DFT results

## HfVO4 [Cmmm], (010) surface, 6.6 Å film
HSEsol results
largest spin moment on one atom: 0.795 μB

## ilmenite NiO3Ti (0001), t_film = 9.2 Å
PBEsol+U results
largest spin moment on one atom: 1.706 μB

## HfO8Ti2V [#65]
DFT-r2SCAN results
largest spin moment on one atom: 0.967 μB

## C2MnO6 [#14]
PBE+D3(BJ) results
largest spin moment on one atom: 2.894 μB

## CuCrS2 [R3m], (11-20) surface, 6.9 Å film
DFT-PBE results
largest spin moment on one atom: 3.359 μB

## O3TiV [#148]
DFT-PBE results
largest spin moment on one atom: 1.890 μB

## CdMnSeTe (11-20) [#160], t_film = 4.4 Å
DFT-PBEsol results
remark: not the ground state
largest spin moment on one atom: 4.179 μB

## K2NiO2 [I4/mmm], under -1% of biaxial strain in the (001) plane
DFT-r2SCAN results
largest spin moment on one atom: 1.371 μB

## Al4CuMgO8 [#216], v_Al^{×} center, 28-atom supercell
DFT-PBEsol results
largest spin moment on one atom: 0.767 μB

## CrPt3Se8, 2D sheet
DFT-PBE results
remark: not the ground state
largest spin moment on one atom: 2.565 μB

## gamma-Ni2O4Si
DFT-PBEsol results
largest spin moment on one atom: 1.552 μB
experiment: Ni2O4Si (Pnma): ordered moment 2.03 μB (for Ni, 2 K, neutron powder diffraction)

## IrO8RuV2 [#10]
BLYP results
remark: doubtful
largest spin moment on one atom: 0.466 μB

## CrAlO2Cl2 [Pmm2]
DFT (LDA) results
largest spin moment on one atom: 3.061 μB

## FePS3 [#12], 2D sheet, 1 layer thick
DFT (LDA) results
remark: doubtful: the k-mesh, or the interpolation on it, may be too coarse
largest spin moment on one atom: 3.194 μB

## Cl6CrTi [#146], 2D sheet, 1 layer thick
rev-vdW-DF2 results
largest spin moment on one atom: 2.987 μB

## Al4As2PSb [#156], v_Al^{×} center (next to 4 As), 32-atom supercell
TPSS results
largest spin moment on one atom: 0.232 μB